InAuS2 in P-4m2, tetragonal / DFT (PBEsol) (remark: without LO-TO splitting) / maximum zone-center phonon frequency (no LO-TO splitting): 287 cm⁻¹
InScY2N4 in Pmmm, orthorhombic / HSE06 hybrid DFT (remark: without LO-TO splitting) / maximum zone-center phonon frequency (no LO-TO splitting): 615 cm⁻¹
Mg3Zn2O5 in C2/m, +1.5% biaxial strain in the (010) plane / HSE06 hybrid DFT (remark: without LO-TO splitting) / maximum zone-center phonon frequency (no LO-TO splitting): 563 cm⁻¹
Sn2Ru in I4/mcm, tetragonal, (100)-plane biaxial strain: +1.6% / DFT (PBEsol) (remark: without LO-TO splitting) / maximum zone-center phonon frequency (no LO-TO splitting): 223 cm⁻¹
ScYN2 in P4/nmm / r2SCAN meta-GGA (remark: without LO-TO splitting) / maximum zone-center phonon frequency (no LO-TO splitting): 632 cm⁻¹
ordered In0.8Ga0.2As in I-4, tetragonal / DFT (PBEsol) (remark: without LO-TO splitting) / maximum zone-center phonon frequency (no LO-TO splitting): 240 cm⁻¹; vs experimental value: In0.8Ga0.2As (alloy, F-43m): highest zone-centre phonon 250 cm⁻¹ (far-infrared reflectivity)
Zn3Be3S2Se4 in Cm, monoclinic / r2SCAN meta-GGA (remark: without LO-TO splitting) / maximum zone-center phonon frequency (no LO-TO splitting): 562 cm⁻¹
magnesium oxide in I4/m, tetragonal / DFT (PBEsol) (remark: without LO-TO splitting) / maximum zone-center phonon frequency (no LO-TO splitting): 661 cm⁻¹; vs experimental value: MgO (rocksalt, Fm-3m): highest zone-centre phonon 396.5 cm⁻¹ (single crystal, 295 K, infrared reflectance)
Ca2BaSeO6 in R-3, rhombohedral, +2% biaxial (0001) strain at constant perpendicular cell length / PBE0 (remark: without LO-TO splitting) / maximum zone-center phonon frequency (no LO-TO splitting): 684 cm⁻¹
AlN in Fm-3m, -3.6% biaxial strain in the (001) plane / r2SCAN+D3(BJ)-ATM (remark: without LO-TO splitting) / maximum zone-center phonon frequency (no LO-TO splitting): 628 cm⁻¹; vs experimental value: AlN (F-43m): highest zone-centre phonon 646 cm⁻¹ (film, infrared spectroscopic ellipsometry)
Au4Hf in I4/m, tetragonal, uniaxial [001] strain of +1% / r2SCAN meta-GGA (remark: without LO-TO splitting) / maximum zone-center phonon frequency (no LO-TO splitting): 137 cm⁻¹
Zn2AgHf in Fm-3m, cubic / r2SCAN meta-GGA (remark: without LO-TO splitting) / maximum zone-center phonon frequency (no LO-TO splitting): 187 cm⁻¹